trigonal ordered Sc$_{0.5}$Ga$_{0.5}$N (P3m1, no. 156); DFT-PBE; volume 13.2 Å3/atom
hexagonal NbCu (P6$_{3}$/mmc, no. 194); DFT-r2SCAN; volume 16.5 Å3/atom
hcp Ag (P6$_{3}$/mmc, no. 194); DFT-PBEsol; volume 16.7 Å3/atom; vs expt.: volume 17.81 Å³/atom (diffraction)
NiAs-type NiTe (P63/mmc); PET-OMat-S (machine-learned potential); volume 18.4 Å3/atom; vs expt.: volume 18.15 Å³/atom (diffraction)